crystal  symmetry  method  bulk modulus [GPa]  measured
SrLaCuSi3  Fmmm, no. 69  DFT (r2SCAN)  79  -
InAlO3  R-3, no. 148  DFT (r2SCAN)  210  -
Mn5Fe3  Cmmm  DFT (r2SCAN)  120  -
chalcopyrite MgSnSb2  -  r²SCAN+rVV10  42  -
Sr2LuPt7P3  I-4m2  DFT (r2SCAN)  150  -
Sc3SnO  P4/mbm, no. 127  DFT (r2SCAN)  103  -
Ba2Mn2P2O  P6_3/mmc, no. 194  r²SCAN+rVV10  63  -
Fe6Ti4O15  P-1, no. 2  r²SCAN+U  189  -
γ-lithium iron dioxide  -  DFT (r2SCAN)  139  LiFeO2 (disordered rock salt, Fm-3m): bulk modulus = 152.8 GPa (300 K, synchrotron powder XRD)
Hf4C3N  C2/m, no. 12  DFT (r2SCAN)  255  -
NbGa3  I4/mmm, no. 139  DFT (r2SCAN)  137  -
K2MnSe2  Ibam, no. 72  DFT (r2SCAN)  24  -
Mn5Si3-type Zr5Si3  P6_3/mcm, no. 193  DFT (r2SCAN)  133  -
TiSn2O6  P4_2/mnm, no. 136  DFT (r2SCAN)  217  -
Pt5Ag7  Pm  r²SCAN+D4  167  -
Ca4Cu3Ga  Pmm2, no. 25  DFT-PBEsol  40  -
Ni4GaGe3  Pmc2_1, no. 26  DFT (r2SCAN)  150  -
Ca3Mo2O7  Cc, no. 9  r²SCAN+U+rVV10  159  -
LiCaP  Pnma, no. 62  DFT (r2SCAN)  51  -
HfZr2N4  Pnma, no. 62  r²SCAN+rVV10  218  -
SrAuGa  P2_13, no. 198  DFT (r2SCAN)  56  -
Y2Ge  Pnma  r²SCAN+rVV10  69  -
n = 2 Ruddlesden–Popper Sr3Ti2O7  -  DFT (r2SCAN)  154  -
InGa2AlO6  C2/c  DFT (r2SCAN)  182  -